Computed values

r2SCAN run on LiEu2CuN2 in #136 finished: cell volume per atom = 16.2 Å³ per atom
r²SCAN+rVV10 run on BaNi2GeP in #62, NM calculation finished: cell volume per atom = 19.3 Å³ per atom
r2SCAN run on Li2GeO3 in #15 finished: cell volume per atom = 8.4 Å³ per atom; vs measured: Li2GeO3 (Cmc21): volume 10.66 Å³/atom (diffraction)
r²SCAN+rVV10 run on K2SbI6 in #14 finished: cell volume per atom = 40.7 Å³ per atom
r2SCAN run on AlVO4 in #2 finished: cell volume per atom = 11.8 Å³ per atom
PBE run on Gd3CHSe2 in #194 finished: cell volume per atom = 19.5 Å³ per atom
r²SCAN+rVV10 run on CsHgBrCl2 in #140 finished: cell volume per atom = 31.9 Å³ per atom
r2SCAN run on V2Fe8C in #65 finished: cell volume per atom = 11.6 Å³ per atom
r²SCAN+U+rVV10 run on Cs2CrSnCl6 in C2/c finished: cell volume per atom = 31.3 Å³ per atom
r2SCAN run on LaAuO2 in Pbcm finished: cell volume per atom = 18.4 Å³ per atom
r²SCAN+rVV10 run on La4MgZnSi4 in P4/m finished: cell volume per atom = 24.6 Å³ per atom
HSEsol run on RbLuHfO4 in #26 finished: cell volume per atom = 14.0 Å³ per atom
r2SCAN run on hexagonal Nb5Si3 finished: cell volume per atom = 16.2 Å³ per atom; vs measured: Nb5Si3 (I4/mcm): volume 15.91 Å³/atom (diffraction)
r2SCAN run on ordered KI0.5Br1.5 in #166 finished: cell volume per atom = 42.8 Å³ per atom
r²SCAN+U run on LiCo(SO4)F in #2 finished: cell volume per atom = 11.1 Å³ per atom
r²SCANh run on NaLaVO4 in #129 finished: cell volume per atom = 12.7 Å³ per atom